crystal  space group  system  functional  remark  result  lab value
Al2S3  R-3  -  LDA  -  density 2.924 g/cm³; mean distance to the nearest neighbour 2.361 Å; lattice constant a 5.935 Å; lattice constant c 16.77 Å; mean distance from the Al site to its 6 nearest neighbours 2.392 Å  Al2S3 (wurtzite, P63mc): density 2.55 g/cm³
γ-iron  -  -  LAK  not the ground state; doubtful  volume 13.0 Å³/atom  volume 11.58 Å³/atom (diffraction)
Pb2HfNbO6  P4/mmm  -  LDA  -  density of states within about 0.2 eV of the Fermi level 0.382 states/eV per atom  -
SnSi2CGe2  Imm2  uniaxial strain ∥ [010]: +2.4%  PET-OMAD-S (machine-learned potential)  -  volume 19.2 Å³/atom  -
RbLaS2  R-3m  (0001)-plane biaxial strain: +2%  r2SCAN  -  calculated band gap 3.07 eV  RbLaS2 (R-3m): band gap 3.84 eV (doped, band edge in photoluminescence excitation)
AuCdPb8  C222  in the AuCdIn8 lattice  PBEsol  doubtful  density of states within about 0.2 eV of the Fermi level 0.312 states/eV per atom  -
cubic LAO  -  -  MACE-MPA-0 (machine-learned potential)  -  energy relative to the I4/mcm structure 6.03 meV/atom  -
In6AlGaS8  Amm2  -  MACE-MPA-0 (machine-learned potential)  without LO-TO splitting  top optical phonon 407 cm-1  -